Computed values

[r²SCAN] Cd3B2Ge3C2 [P-6m2], at 4.5 GPa: cell length a = 3.564 Å, lattice parameter c = 13.60 Å, ρ_calc = 6.668 g/cm³, mean nearest-neighbor separation = 2.171 Å, shortest B–neighbor distance in the first coordination shell = 2.155 Å, longest center-to-vertex distance in the B coordination polyhedron = 2.155 Å
[GGA-PBE] MnFe₄Ni₁₁ [Cm], +1.2% (010) biaxial strain: cell length a = 8.089 Å, b-axis length = 3.495 Å, lattice parameter c = 12.98 Å, ρ_calc = 8.433 g/cm³, mean nearest-neighbor separation = 2.491 Å, shortest Mn–neighbor distance in the first coordination shell = 2.511 Å
[GGA-PBE] BaSrTi₂O₆ [P4mm], -0.8% (001) biaxial strain: cell length a = 5.565 Å, lattice parameter c = 4.133 Å, ρ_calc = 5.405 g/cm³, mean nearest-neighbor separation = 2.069 Å, shortest O–neighbor distance in the first coordination shell = 1.828 Å, longest center-to-vertex distance in the O coordination polyhedron = 1.978 Å
[GGA-PBEsol] Pt3PdSi4 [Pmc21], -1% uniaxial strain along [100]: cell length a = 3.537 Å, b-axis length = 11.96 Å, lattice parameter c = 5.590 Å, ρ_calc = 11.30 g/cm³, mean nearest-neighbor separation = 2.426 Å, shortest Pd–neighbor distance in the first coordination shell = 2.435 Å
[GGA-PBEsol] KScTi₂O₆ [I-42m], at 12 GPa: cell length a = 5.169 Å, lattice parameter c = 7.714 Å, ρ_calc = 4.444 g/cm³, mean nearest-neighbor separation = 2.005 Å, shortest O–neighbor distance in the first coordination shell = 1.922 Å, longest center-to-vertex distance in the O coordination polyhedron = 2.100 Å
[r²SCAN] Hf3SSe3Te2, sheet: cell length a = 3.825 Å, b-axis length = 19.85 Å, mean nearest-neighbor separation = 2.670 Å, vertical distance between the top and bottom atoms = 3.353 Å
[GGA-PBEsol] In₂Cu [Fm-3m], P = 20 GPa, initial space group I4/mmm: cell length a = 5.894 Å, ρ_calc = 9.509 g/cm³, mean nearest-neighbor separation = 2.552 Å, shortest distance between copper and a neighbouring atom = 2.552 Å
[PBE+D3(BJ)] HfPt₃S₇Se [P3m1], at 4.5 GPa: cell length a = 3.567 Å, lattice parameter c = 19.02 Å, ρ_calc = 8.454 g/cm³, mean nearest-neighbor separation = 2.424 Å, mean Pt-site bond distance (CN = 6) = 2.395 Å
[PBE+D3(BJ)] VPtS₂Se₂ [C2/m], uniaxial strain ∥ [001]: +1%: cell length a = 11.98 Å, b-axis length = 3.463 Å, lattice parameter c = 6.188 Å, ρ_calc = 6.880 g/cm³, mean nearest-neighbor separation = 2.421 Å, shortest Pt–neighbor distance in the first coordination shell = 2.390 Å
[r²SCAN] Ag₁₂Sn₃Sb [Pmm2]: cell length a = 4.810 Å, b-axis length = 6.056 Å, lattice parameter c = 10.43 Å, ρ_calc = 9.689 g/cm³, mean nearest-neighbor separation = 2.953 Å, shortest Sn–neighbor distance in the first coordination shell = 2.958 Å
[GGA-PBEsol] beta-Ge3N4 [P63/m], +3% biaxial strain in the (0001) plane: cell length a = 8.298 Å, lattice parameter c = 3.048 Å, ρ_calc = 5.004 g/cm³, mean nearest-neighbor separation = 1.857 Å, shortest N–neighbor distance in the first coordination shell = 1.854 Å, longest center-to-vertex distance in the N coordination polyhedron = 1.890 Å [expt.: unstrained Ge3N4 (P63/m): a = 8.032 Å (powder diffraction); unstrained Ge3N4 (hexagonal): density = 5.25 g/cm³ (powder, 298 K)]
[GGA-PBEsol] Hg₅S₄Se [R3m], at 6 GPa: cell length a = 4.078 Å, lattice parameter c = 50.16 Å, ρ_calc = 8.344 g/cm³, mean nearest-neighbor separation = 2.489 Å, mean Hg-site bond distance (CN = 4) = 2.502 Å
[GGA-PBEsol] BaSrRu2O6 [Amm2]: cell length a = 7.461 Å, b-axis length = 3.247 Å, lattice parameter c = 10.32 Å, ρ_calc = 6.946 g/cm³, mean nearest-neighbor separation = 2.109 Å, shortest Sr–neighbor distance in the first coordination shell = 2.528 Å
[r²SCAN] Ta₂WMoP₄ [Pmm2], uniaxial strain ∥ [100]: -0.5%: cell length a = 3.257 Å, b-axis length = 6.511 Å, lattice parameter c = 5.681 Å, ρ_calc = 10.55 g/cm³, mean nearest-neighbor separation = 2.477 Å, shortest Mo–neighbor distance in the first coordination shell = 2.465 Å
[GGA-PBEsol] IrCo3GeSi3 [R3], at 1.5 GPa: cell length a = 6.365 Å, lattice parameter c = 7.900 Å, ρ_calc = 9.453 g/cm³, mean nearest-neighbor separation = 2.341 Å, shortest Si–neighbor distance in the first coordination shell = 2.329 Å, longest center-to-vertex distance in the Si coordination polyhedron = 2.925 Å
[GGA-PBE] Zn₃O₂S [Imm2], at 6 GPa: cell length a = 3.424 Å, b-axis length = 10.28 Å, lattice parameter c = 4.708 Å, ρ_calc = 5.215 g/cm³, mean nearest-neighbor separation = 2.027 Å, shortest Zn–neighbor distance in the first coordination shell = 1.977 Å